Simulation summary

HfTi2N3 in I4/mmm, #139, neutral hafnium-on-titanium antisite, 30-site supercell, all Δμ = 0 relative to the elemental phases by PET-OMat-S (machine-learned potential) → defect formation energy 0.0 eV
AlN (aluminum nitride), (10-10) facet, film 8.1 angstroms in thickness by PBEsol+D3(BJ) (remark: doubtful: it includes the strain energy of another functional's geometry) → surface energy σ 2.8 J/m2
SeS (selenium monosulfide) in P4/mmm, #123, (001) facet, film 11.0 angstroms in thickness by PW91 (remark: doubtful: it includes the strain energy of another functional's geometry) → surface energy σ 0.1 J/m2
ZrSnSe4 in P2/m, #10, two-dimensional structure, layer count 1 by LDA → work function Φ 6.0 eV
GaAl2 in C2/c, (001) surface, 9.2 Å film by MACE-MPA-0 (machine-learned potential) → surface energy σ 0.6 J/m2
rhombohedral boron nitride, neutral oxygen at an interstitial site, 50 atoms/cell by r²SCAN+rVV10 → largest displacement of a host atom 0.235 angstrom
ordered Mg0.6Zn0.4O in C2/m, #12, (100) facet, film 4.3 angstroms in thickness by PBEsol → work function Φ 5.2 eV
L12 TiPt3 in Pm-3m, (111) surface, 11.3 Å film by PBEsol → work function Φ 5.3 eV; vs measured: work function 5.02 eV (single crystal, (111) face, ultraviolet photoelectron spectroscopy)